Calculated properties

r2SCAN+D3(BJ) gives C$_{10}$H$_{12}$N$_{2}$ (#14) (P = 0.5 GPa) an electron band mass of 1.37 mₑ.
GGA-PBEsol gives ordered In$_{0.5}$Al$_{0.5}$Sb (#160) (ε$_{biax}$ = +2% in the (0001) plane, all other strains zero) (remark: doubtful: the gap is so narrow that the bands may be inverted) an electron band mass of 0.02 mₑ.
SCAN predicts that K3TeF (Pm-3m) has an electron band mass of 0.29 mₑ.
AM05 gives BeCd3S4 (I-42m) an electron band mass of 0.18 mₑ.
GGA-PBEsol gives Cs2AuAs (Cmcm) an electron band mass of 0.38 mₑ.
r2SCAN meta-GGA gives K$_{2}$MnS$_{2}$ (#72) (ε = +1.5% along [100], all other strain components zero) an electron band mass of 3.24 mₑ.
TM predicts that 2H-aluminum nitride (strained +4.5% in shear between [1-100] and [11-20]) has an electron band mass of 0.30 mₑ.
DFT-LDA gives 1T-hafnium disulfide (uniaxial strain ε = -1% along [0001]) an electron band mass of 0.56 mₑ.
HLE16 gives LiCuZnHfS$_{4}$ (#16) (uniaxial strain ε = -2% along [010]) an electron band mass of 0.75 mₑ.
GLLB-SC predicts that zinc-blende cadmium selenide has an electron band mass of 0.09 mₑ. As measured, CdSe (F-43m) has an electron mass of 0.119 m_e (film, doped, 10.5 nm, 4.2 K, cyclotron resonance).
r2SCAN meta-GGA gives Sr$_{2}$ZnH$_{6}$ (#139) an electron band mass of 0.44 mₑ.
GGA-PBEsol gives Be$_{2}$SnGePAs$_{3}$ (#1) an electron band mass of 0.30 mₑ.
HSE06 hybrid DFT predicts that Zr3Pt2NiGe3 (P3m1) has an electron band mass of 0.90 mₑ.
N12 predicts that C$_{2}$N$_{2}$Se (#61) (fixed C$_{2}$N$_{2}$S cell) (remark: doubtful: the result may have an error that comes from the set-up or the analysis) has an electron band mass of 1.52 mₑ.
r2SCAN meta-GGA gives Zr$_{6}$MoWN$_{12}$ (#8) an electron band mass of 0.95 mₑ.
AM05 gives orthorhombic potassium niobate an electron band mass of 0.50 mₑ.